Computed values

orthorhombic Hg5STe4 (Imm2, #44)
functional: r2SCAN meta-GGA
mean atomic volume: 33.5 Å3/atom

orthorhombic Ag2SiTe3 (Imm2, #44), uniaxial strain ε = +0.75% along [100]
functional: PET-MAD-S 1.6 (machine-learned potential)
E(ε) − E(0): 0.079 meV per atom
σ (uniaxial, tension positive): 0.159 GPa

In5AsAlP7 (R3m)
functional: PET-MAD-S 1.6 (machine-learned potential)
remark: without LO-TO splitting
top zone-centre optical mode: 424 cm⁻¹

monoclinic auric chloride (P2_1/c, #14), (001) in-plane biaxial strain of +3%, no out-of-plane cell relaxation
functional: DFT-LDA
me*: 2.02 m_e

orthorhombic Mg4SSe2Te (C222, #21), C222-ordered
functional: SevenNet-l3i5 (machine-learned potential)
polycrystalline shear modulus in the Voigt-Reuss-Hill approximation: 16.26 GPa
modulus of elasticity (Hill average): 43.12 GPa
largest normal-mode wavenumber at the simulation cell's Brillouin-zone center: 335.6 cm⁻¹
relative energy vs. P-4m2 ordering: -1.534 meV per atom
Poisson's ratio νH in the Hill approximation: 0.326
speed of sound (longitudinal, polycrystalline): 4.487 km s⁻¹

UO2Cl2 (R-3m)
functional: r2SCAN meta-GGA
remark: doubtful: it includes the strain energy of another functional's geometry
heat of formation: -2.54 eV atom⁻¹
experimental value: UO2Cl2 (Pnma): formation enthalpy -1243.9 kJ/mol (298.15 K)

YPdAs2 (P4/nmm)
functional: DFT (PBEsol)
near-Fermi-level density of states (DOS, window half-width ≈ 0.2 eV): 0.729 states/eV per atom
polycrystalline shear modulus in the Voigt-Reuss-Hill approximation: 43.05 GPa
modulus of elasticity (Hill average): 112.5 GPa
C11: 151.1 GPa
C12: 70.06 GPa
C13: 71.53 GPa

monoclinic C6H2Cl2O4 (P2_1/c, #14), -1% (001) biaxial strain
functional: r2SCAN+D3(BJ)
mean atomic volume: 12.1 Å3/atom
experimental value: unstrained C6H2Cl2O4 (P21/c): volume 12.31 Å³/atom (100 K, diffraction)

rhombohedral Cd5Zn2Se7 (R3m, #160), +1.5% (0001) biaxial strain
functional: DFT (PBEsol)
me*: 0.06 m_e

Sb2Se2Te (R-3m), -1% uniaxial strain along [0001]
functional: B3LYP+SOC
theoretical direct gap Eg,dir: 0.921 eV

orthorhombic HfPb (Cmcm, #63)
functional: optB88-vdW
mean atomic volume: 24.4 Å3/atom

monoclinic C8H18N4O6 (P2_1/c, #14)
functional: HSE06+D3(BJ)
theoretical direct gap Eg,dir: 5.329 eV
mh* (harmonic average over directions): 4.796 m_e

cubic TiCoPtAl (F-43m, #216)
functional: vdW-DF-cx
near-Fermi-level density of states (DOS, window half-width ≈ 0.2 eV): 0.884 states/eV per atom
mean carrier speed at the Fermi energy: 2.261 10⁵ m/s
spin polarisation in the vicinity of the Fermi level: -14.52 %
maximum spin magnetic moment on a single atom: 1.128 μ_B

orthorhombic Ca2MgCo2 (Immm, #71)
functional: HSE06 hybrid DFT
remark: doubtful: the run may have ended in a false, metastable or unconverged electronic or spin state
B0: 33 GPa

monoclinic Cr3Ir7 (C2/m, #12)
functional: r2SCAN meta-GGA
near-Fermi-level density of states (DOS, window half-width ≈ 0.2 eV): 0.693 states/eV per atom
spin polarisation in the vicinity of the Fermi level: 41.20 %
maximum spin magnetic moment on a single atom: 2.610 μ_B

scheelite-type yttrium vanadate, +1.2% (100) biaxial strain
functional: r2SCAN meta-GGA
remark: doubtful
me*: 3.11 m_e

monoclinic Zn4SnGeO8 (C2/m, #12)
functional: HSE06 hybrid DFT
theoretical energy band gap: 2.96 eV

monoclinic SrZn2F6 (C2/m, #12)
functional: HSE03
theoretical direct gap Eg,dir: 6.886 eV

tetragonal CrV2ZnN (P4/mmm, #123)
functional: SevenNet-0 (machine-learned potential)
B0: 257 GPa

PbSiC3 (R3m)
functional: rSCAN
near-Fermi-level density of states (DOS, window half-width ≈ 0.2 eV): 0.251 states/eV per atom

tetragonal Cd3Zn2S5 (I-4m2, #119)
functional: PET-OMAD-S (machine-learned potential)
C44: 31.42 GPa
Poisson's ratio νH in the Hill approximation: 0.346
speed of sound (longitudinal, polycrystalline): 4.544 km s⁻¹
transverse sound velocity vt of the polycrystalline aggregate: 2.207 km s⁻¹
elastic Debye temperature θD: 261.9 K

BaAgIn6 (P4/mmm)
functional: DFT (PBEsol)
heat of formation: -0.27 eV atom⁻¹

trigonal TiV3Pb2Ge2 (P3m1, #156)
functional: DFT (PBEsol)
net magnetic moment μ: 0.03 μB/atom

cubic Ba2IrPtO6 (Fm-3m, #225)
functional: MS0
heat of formation: -1.50 eV atom⁻¹

CoSb2-type iridium dinitride, uniaxial strain ε = +1% along [010]
functional: HSE06 hybrid DFT
theoretical energy band gap: 1.10 eV

rhombohedral Cu2Cr3VS8 (R-3m, #166)
functional: r2SCAN+rVV10
net magnetic moment μ: 0.66 μB/atom

tetragonal Co2Ag2Ru (I4mm, #107)
functional: PET-OMat-S (machine-learned potential)
polycrystalline shear modulus in the Voigt-Reuss-Hill approximation: 53.21 GPa
modulus of elasticity (Hill average): 141.8 GPa
C11: 254.0 GPa
C12: 75.49 GPa
C13: 111.8 GPa
C33: 171.5 GPa

Sr3BiO6 (R-3), +0.5% uniaxial strain along [0001]
functional: DFT-LDA
mean atomic volume: 16.1 Å3/atom

trigonal In2Al2STe3 (P3m1, #156), -1% (0001) biaxial strain
functional: DFT-LDA
me*: 0.16 m_e

tetragonal Mg2CdZn2S5 (I-4m2, #119)
functional: SevenNet-0 (machine-learned potential)
remark: without LO-TO splitting
top zone-centre optical mode: 354 cm⁻¹

tetragonal Pd5Au2Cu (I4/mmm, #139), under uniaxial strain of +2.25% in the [100] direction, other dimensions fixed
functional: r2SCAN meta-GGA
average nearest-neighbor distance: 2.758 Å
minimum distance from Cu to its nearest neighbors: 2.758 Å
longest center-to-vertex distance in the Cu coordination polyhedron: 2.820 Å

trigonal Ga7AlTe2Se6 (P3m1, #156), uniaxial strain ε = +2% along [1-100]
functional: AK13
me*: 0.59 m_e